Calculated properties

1. Nb6W (space group C2/m): r²SCAN average W-site bond length (8 nearest neighbors) 2.802 Å
2. GaTaO4 (space group C2/m): PBEsol computed energy band gap 4.19 eV [experiment: GaTaO4 (P2/c): band gap = 4.61 eV (powder, diffuse reflectance)]
3. Ga3BP4 (space group Cm, no. 8): r²SCAN heat of formation -0.33 eV atom⁻¹
4. MgCa5Te6 (space group P31m, no. 157): r²SCAN heat of formation -1.63 eV atom⁻¹
5. BaNa2O2 (space group P-3m1, no. 164): BEEF-vdW Voigt–Reuss–Hill shear modulus 31.80 GPa, VRH Young's modulus 79.89 GPa, elastic tensor component C11 95.10 GPa, elastic tensor component C12 32.06 GPa, elastic tensor component C13 36.51 GPa
6. ZnHg2Cd2Se5 (space group R3m, no. 160), (10-10) in-plane biaxial strain of -1.2%: r2SCAN0 computed energy band gap 1.44 eV
7. CdBeGe2As4 (space group I-4, no. 82): PBEsol heat of formation -0.07 eV atom⁻¹
8. Sn2Pb2SeSTe2 (space group P2/m, no. 10): HSE12 computed energy band gap 0.25 eV
9. CaBaO2 (space group P6_3/mmc, no. 194): HISS bulk modulus B 96 GPa
10. NaTbO2 (space group I41/amd), +0.5% biaxial strain in the (001) plane: PBEsol+SOC net magnetic moment μ 1.48 μB/atom
11. NbFr2OF5 (space group I4mm, no. 107): r2SCAN+rVV10 average volume per atom 21.9 Å³/atom
12. Sc2La6SO (space group Fm-3m, no. 225): LDA heat of formation -0.96 eV atom⁻¹
13. AcNaSbH (space group P-6m2, no. 187), -1% uniaxial strain parallel to [0001]: SevenNet-l3i5+D3(BJ) (machine-learned potential) (remark: without LO-TO splitting) highest Γ-point phonon frequency 773 1/cm
14. TaKAs2 (space group I-42d, no. 122), (001) in-plane biaxial strain of -0.8%: PBEsol lowest Γ-point phonon frequency excluding acoustic modes (imaginary reported as negative) 13.53 1/cm
15. PbCaF4 (space group P4/mmm): PET-MAD-S 1.6+D3(BJ) (machine-learned potential) elastic tensor component C44 25.65 GPa, Poisson's ratio (Voigt–Reuss–Hill average) 0.328, aggregate compressional wave velocity VP 4.511 km/s, transverse acoustic velocity vT in polycrystalline form 2.282 km/s, elastic-constant Debye temperature TD 307.0 K
16. Cu2Pt3 (space group R-3m, no. 166), pressure: 12 GPa: HSE06 (remark: doubtful: the average over energy may be far from the value at the Fermi level itself, and can even change the other way) electronic density of states near the Fermi level (within about 0.2 eV) 0.466 states/eV per atom
17. RhCa2 (space group I4/mcm, no. 140): LDA electronic density of states near the Fermi level (within about 0.2 eV) 0.570 states/eV per atom
18. SrAuPdSi2 (space group I-4m2): PET-OMAD-S (machine-learned potential) (remark: without LO-TO splitting) highest Γ-point phonon frequency 346 1/cm
19. Ti2SiGe3 (space group P3m1, no. 156): optB88-vdW heat of formation 0.31 eV atom⁻¹
20. Cu2Mg2Ca (space group I4/mmm, no. 139): MACE-MPA-0 (machine-learned potential) Voigt–Reuss–Hill shear modulus 16.25 GPa, VRH Young's modulus 43.27 GPa, elastic tensor component C11 50.26 GPa, elastic tensor component C12 38.95 GPa, elastic tensor component C13 34.47 GPa, elastic tensor component C33 71.33 GPa
21. VAlO4 (space group Cmcm, no. 63): r²SCAN mass density 3.652 g cm⁻³, nearest-neighbor distance averaged over all atoms 1.735 Å, lattice parameter along the a axis 5.497 Å, unit cell dimension b 8.066 Å, length of lattice vector c 5.822 Å, average distance from Al to its 6 nearest neighbors 1.916 Å
22. tetragonal Fe2B: r²SCAN lattice parameter along the a axis 5.090 Å, length of lattice vector c 4.238 Å, mass density 7.412 g cm⁻³, nearest-neighbor distance averaged over all atoms 2.154 Å [experiment: a = 5.109 Å (tetragonal), density = 7.32 g/cm³ (tetragonal)]
23. Hf3WTe8 (space group P-6m2, no. 187): optB88-vdW (remark: without LO-TO splitting) highest Γ-point phonon frequency 199 1/cm
24. BiLaCs2S4 (space group P2/m, no. 10): HSE06 average electron effective mass 0.38 mₑ